Simulation summary

tetragonal Al4Nb2Lu (I4/mmm), +3% biaxial strain parallel to (001)
functional: r2SCAN+SOC
density of states within about 0.2 eV of the Fermi level: 0.512 states/eV per atom
energy relative to the unstrained cell: 25.16 meV/atom
mean in-plane stress, positive in tension: 6.804 GPa

rhombohedral AlCu2Ba (R-3m)
functional: DFT-r2SCAN
density of states within about 0.2 eV of the Fermi level: 0.495 states/eV per atom
mean Fermi velocity: 5.970 10⁵ m/s
shear modulus (Hill average): 22.75 GPa
Young's modulus (Hill average): 59.84 GPa
elastic constant C11: 125.4 GPa
elastic constant C12: 41.23 GPa

Pd8Al (C2/m), on the lattice of Au8Al
functional: DFT-r2SCAN
remark: doubtful
density of states within about 0.2 eV of the Fermi level: 1.224 states/eV per atom

WC-type molybdenum monocarbide, +1.5% biaxial strain parallel to (0001)
functional: mBEEF
density of states within about 0.2 eV of the Fermi level: 0.207 states/eV per atom
mean Fermi velocity: 5.797 10⁵ m/s
energy relative to the unstrained cell: 10.72 meV/atom
mean in-plane stress, positive in tension: 11.16 GPa

tetragonal Cr5Te4 (I4/m)
functional: DFT-r2SCAN
remark: doubtful
density of states within about 0.2 eV of the Fermi level: 0.529 states/eV per atom
spin polarisation near the Fermi level: -29.18 %
largest spin moment on one atom: 2.408 μB

cubic NiLiNa2H6 (Fm-3m), external pressure of 9 GPa
functional: v2-sregTM
density of states within about 0.2 eV of the Fermi level: 0.262 states/eV per atom

ScRuZn5 (P4/mmm), +2.4% biaxial strain in the (001) plane
functional: DFT-PBEsol
density of states within about 0.2 eV of the Fermi level: 0.613 states/eV per atom
energy relative to the unstrained cell: 3.409 meV/atom
mean in-plane stress, positive in tension: 1.431 GPa

trigonal In2CuNi3 (P3m1), at the lattice parameters of Au3CuIn2
functional: HISS
remark: doubtful: a control may not isolate what it is meant to, or may not be quite as described
density of states within about 0.2 eV of the Fermi level: 0.298 states/eV per atom
spin polarisation near the Fermi level: -4.76 %
largest spin moment on one atom: 0.880 μB

tetragonal AlLi3La2Ge4 (P-4m2)
functional: WC
density of states within about 0.2 eV of the Fermi level: 0.123 states/eV per atom

hexagonal dichromium nitride, uniaxial strain ∥ [0001]: -2.4%, transverse dimensions constant
functional: DFT-PBEsol
density of states within about 0.2 eV of the Fermi level: 0.978 states/eV per atom
energy relative to the unstrained cell: 8.122 meV/atom
uniaxial stress, positive in tension: -11.36 GPa

cubic Ag5Sr (F-43m)
functional: DFT-HSE06
density of states within about 0.2 eV of the Fermi level: 0.398 states/eV per atom
shear modulus (Hill average): 13.18 GPa
Young's modulus (Hill average): 36.80 GPa
elastic constant C11: 74.07 GPa
elastic constant C12: 51.52 GPa
elastic constant C44: 14.62 GPa

hexagonal NiCo3 (P6_3/mmc)
functional: PBEsol+SOC
density of states within about 0.2 eV of the Fermi level: 0.688 states/eV per atom
largest spin moment on one atom: 1.612 μB
largest orbital moment on one atom, in size: 0.066 μB

rhombohedral Ga2Ta5C3 (R-3m)
functional: MS-PBEl
density of states within about 0.2 eV of the Fermi level: 0.219 states/eV per atom

orthorhombic WTiHf4 (Amm2)
functional: PBEsol+SOC
density of states within about 0.2 eV of the Fermi level: 1.264 states/eV per atom

tetragonal Ag6SrSi2 (P4/mmm)
functional: DFT-HSE06
density of states within about 0.2 eV of the Fermi level: 0.252 states/eV per atom
Young's modulus (Hill average): 92.00 GPa
elastic constant C11: 127.9 GPa
elastic constant C12: 39.17 GPa
elastic constant C13: 65.15 GPa
elastic constant C44: 47.14 GPa

orthorhombic Rh5Hf (Cmmm)
functional: DFT-PBEsol
density of states within about 0.2 eV of the Fermi level: 1.124 states/eV per atom

cubic GaNi3 (Fm-3m)
functional: LAK
density of states within about 0.2 eV of the Fermi level: 0.810 states/eV per atom
mean Fermi velocity: 2.944 10⁵ m/s

monoclinic NiCoGe2 (P2_1/m)
functional: DFT-HSE06
density of states within about 0.2 eV of the Fermi level: 0.273 states/eV per atom

tetragonal MoTi2Si2 (P4/mbm)
functional: M11-L
density of states within about 0.2 eV of the Fermi level: 0.413 states/eV per atom

1T-platinum diselenide (P-3m1), +0.5% uniaxial strain parallel to [11-20]
functional: HSE06+D3(BJ)
density of states within about 0.2 eV of the Fermi level: 0.075 states/eV per atom

tetragonal Al2Co3Ti (P4/mmm)
functional: BLYP
density of states within about 0.2 eV of the Fermi level: 0.584 states/eV per atom
spin polarisation near the Fermi level: 17.16 %
largest spin moment on one atom: 0.369 μB

cubic InHg7 (Fm-3m)
functional: DFT-HSE06
density of states within about 0.2 eV of the Fermi level: 0.191 states/eV per atom
shear modulus (Hill average): 3.64 GPa
Young's modulus (Hill average): 10.07 GPa
elastic constant C11: 16.27 GPa
elastic constant C12: 13.61 GPa
elastic constant C44: 6.92 GPa

hexagonal SnPd2 (P6_3/mmc)
functional: DFT-HSE06
density of states within about 0.2 eV of the Fermi level: 0.324 states/eV per atom

Cr2Te3 (R-3)
functional: DFT-r2SCAN
density of states within about 0.2 eV of the Fermi level: 0.240 states/eV per atom
spin polarisation near the Fermi level: 75.07 %
largest spin moment on one atom: 3.479 μB
observed: Cr2Te3 (trigonal, Cr-deficient NiAs-type, P-31c): ordered moment = 2.6 μB (for Cr, neutron diffraction)